Computed values

Crystal & Space group & Case & Method & Result & experiment \\
\hline
Re-Ni compound ReNi$_2$ & P6$_3$/mmc & - & DFT-r2SCAN & average volume per atom 12 Å³ per atom & - \\
B2 TiTc & - & - & DFT-r2SCAN & magnetic moment per atom 0.0 μB per atom & - \\
NaAcSe$_2$ (sodium actinium selenide) & P6$_3$mc & - & DFT-HSE06 & theoretical minimum direct band gap 3.44 eV & - \\
Ti-Ni-Pd compound TiNiPd$_2$ & P4/mmm & - & DFT-r2SCAN & shear modulus μ 96 GPa; E 250 GPa & - \\
Y2Sc5Cl10 & Cm & - & DFT-r2SCAN & E$_{form}$ -2.0 eV atom⁻¹ & - \\
Ni2AlSi & P63/mmc & - & DFT-r2SCAN & theoretical density 5.97 g/cc; formation energy ΔE$_{cp}$ relative to the most competing phases -6 meV/atom; crystal binding energy relative to isolated atoms 4.98 eV atom⁻¹; N(E$_F$) 0.27 per eV per atom & - \\
(S$_6$)(NH$_3$) & P1 & - & DFT-HSE06 & theoretical electronic band gap 2.7 eV & - \\
KRhF$_7$ (potassium rhodium fluoride) & C2/m & - & DFT-r2SCAN & theoretical density 3.39 g/cc; formation energy ΔE$_{cp}$ relative to the most competing phases 61 meV/atom; crystal binding energy relative to isolated atoms 3.16 eV atom⁻¹ & - \\
Co-Ni-Be compound CoNiBe$_2$ & P4/mmm & - & DFT-r2SCAN & theoretical density 6.59 g/cc; formation energy ΔE$_{cp}$ relative to the most competing phases -1 meV/atom; crystal binding energy relative to isolated atoms 4.59 eV atom⁻¹; N(E$_F$) 0.39 per eV per atom & - \\
Mg6Al2B6O5 & R-3m & - & DFT-PBE & E$_{form}$ -1.4 eV atom⁻¹ & - \\
KTl2BSe3 & P21/m & gap: HSE06, wavelength: 589, thickness: 500 & an independent-particle absorption spectrum (r2SCAN, shifted to HSE06's gap) & theoretical absorption onset offset E$_{onset}$ − E$_g$ 0.35 eV; refractive index at 589 nm 3.01; birefringence at 589 nm 0.736 & - \\
Nb-V-Co-Zn compound NbVCo$_4$Zn$_2$ & P4/mmm & - & DFT-r2SCAN & maximum magnetic moment on an individual atom 1.36 μB; saturation magnetization 0.00 T; Fermi-level spin polarization magnitude 0.0 % & - \\
RbLu$_3$Au$_2$O$_6$ (rubidium lutetium gold oxide) & R$\bar{3}$m & - & DFT-HSE06 & theoretical electronic band gap 3.6 eV & - \\
K2CoMn2S4 & Ibam & - & r2SCAN+rVV10 & E$_{form}$ -1.1 eV atom⁻¹ & - \\
CsAuTe & Pmma & - & DFT-PBE & average volume per atom 43 Å³ per atom & volume = 39.55 Å³/atom (diffraction) \\
Er$_7$Ru$_2$Po$_2$ & Imm2 & element: F & DFT-r2SCAN & magnitude of the volume change per added F atom 3.3 Å³ & - \\